{"compound": "Fe2Pt", "space_group": "I4/mmm, no. 139", "method": "r²SCAN", "max. atomic moment [Bohr magnetons]": 3.06, "saturation magnetisation μ_0M_s [T]": 1.89, "absolute spin polarisation at the Fermi level [%]": 73, "energy of the lowest non-ferromagnetic order relative to the ferromagnetic state [meV per magnetic atom]": 14}
{"compound": "LaIr3Si2", "space_group": "Imma, no. 74", "system": "spin-restricted", "method": "r²SCAN", "heat of formation [eV/atom]": -1.03}
{"compound": "NaMn4HTe4", "space_group": "I-4, no. 82", "method": "r²SCAN", "cell volume per atom [Å³ per atom]": 23.1}
{"compound": "RbCrH2O", "space_group": "C2, no. 5", "method": "r²SCAN", "max. atomic moment [Bohr magnetons]": 2.12, "saturation magnetisation μ_0M_s [T]": 0.00}
{"compound": "CoO2H", "space_group": "P212121", "method": "r2SCAN+rVV10", "calculated minimum direct band gap [eV]": 1.24}
{"compound": "strontium scandate", "space_group": "Cmcm, no. 63", "method": "r2SCAN+U", "cell volume per atom [Å³ per atom]": 12.6}
{"compound": "double perovskite Cs2AgGaBr6", "method": "HSEsol", "calculated E_gap [eV]": 1.04}
{"compound": "C1b MnCoSb", "method": "GGA-PBE", "cell volume per atom [Å³ per atom]": 16.4}
{"compound": "LiBiNi2O6", "space_group": "R3, no. 146", "method": "r²SCAN", "cell volume per atom [Å³ per atom]": 10.3}
{"compound": "FeSiO3(OH)", "space_group": "Pm, no. 6", "method": "r²SCAN", "net magnetic moment μ [μB/atom]": 0.00}
{"compound": "EuPt2In", "space_group": "Pnma", "method": "GGA-PBE", "net magnetic moment μ [μB/atom]": 1.69}
{"compound": "Li6SiS4I2", "space_group": "P1, no. 1", "method": "HSE06", "calculated minimum direct band gap [eV]": 4.39}
{"compound": "V3O3F2", "space_group": "C2/c, no. 15", "method": "r2SCAN+U", "max. atomic moment [Bohr magnetons]": 1.82, "saturation magnetisation μ_0M_s [T]": 0.26, "energy of the lowest non-ferromagnetic order relative to the ferromagnetic state [meV per magnetic atom]": -5.6}
{"compound": "SrYbO2", "space_group": "R-3m, no. 166", "method": "r²SCAN", "heat of formation [eV/atom]": -3.05}
{"compound": "HgHf(BO3)2", "space_group": "R-3", "method": "r²SCAN", "optical dielectric constant calculated with r2SCAN": 3.96}
{"compound": "BaAu2Se2", "space_group": "C2, no. 5", "method": "r2SCAN+rVV10", "heat of formation [eV/atom]": -0.92}
{"compound": "Mn2FeRuO6", "space_group": "R3, no. 146", "method": "r2SCAN+U", "heat of formation [eV/atom]": -1.72}
{"compound": "tetragonal potassium hexabromoiridate(IV)", "method": "r²SCAN", "cell volume per atom [Å³ per atom]": 30.5}
{"compound": "W2MoO6", "space_group": "P42/mnm, no. 136", "method": "r2SCAN+U", "calculated E_gap [eV]": 0.37}
{"compound": "LiBi3O4Cl2", "space_group": "Amm2, no. 38", "method": "r²SCAN", "cell volume per atom [Å³ per atom]": 18.1}
{"compound": "PtAuSe3", "space_group": "C2/m, no. 12", "method": "r2SCAN+rVV10", "remark": "the crystal is unstable", "energy released on O2 uptake [eV per molecule]": 2.24}
{"compound": "RbBi2F7", "space_group": "Cmmm, no. 65", "method": "r²SCAN", "calculated minimum direct band gap [eV]": 4.29}
{"compound": "B2 ScAg", "space_group": "Pm-3m, no. 221", "method": "r²SCAN", "heat of formation [eV/atom]": -0.27, "experimental value": "formation enthalpy = -52.5 kJ/mol"}
{"compound": "Rb2ScSe2F", "space_group": "P-3m1, no. 164", "method": "HSE06", "calculated E_gap [eV]": 2.38}
{"compound": "Rh4Bi3Sb", "space_group": "Pm, no. 6", "method": "r²SCAN", "theoretical density [g/cm^3]": 12.00, "E_hull (compound itself excluded from the hull) [meV atom⁻¹]": 18, "cohesion energy [eV/atom]": 4.16, "electronic density of states at the Fermi level N(E_F) [per eV per atom]": 0.44}
{"compound": "RbGaSb2", "space_group": "Cc, no. 9", "method": "HSE06", "calculated minimum direct band gap [eV]": 1.66}
{"compound": "GdHS", "space_group": "P63/mmc, no. 194", "method": "r²SCAN", "compression modulus [GPa]": 93}
{"compound": "Mg2Zr3", "space_group": "I4/mmm, no. 139", "method": "r²SCAN", "net magnetic moment μ [μB/atom]": 0.00}
{"compound": "Na2Nb3B12", "space_group": "R-3m, no. 166", "method": "GGA-PBE", "net magnetic moment μ [μB/atom]": 0.00}
{"compound": "thallium fluoride", "space_group": "Pbcm, no. 57", "method": "HSE06", "heat of formation [eV/atom]": -1.75, "experimental value": "formation enthalpy = -324.7 kJ/mol (298 K)"}
{"compound": "Rb2K4O3", "space_group": "P-3m1, no. 164", "method": "an optimally tuned hybrid with spin-orbit coupling", "calculated E_gap [eV]": 4.00}
{"compound": "Ca2H(BH4)3", "space_group": "Pm", "method": "r²SCAN", "theoretical density [g/cm^3]": 1.25, "E_hull (compound itself excluded from the hull) [meV atom⁻¹]": 29, "cohesion energy [eV/atom]": 3.35}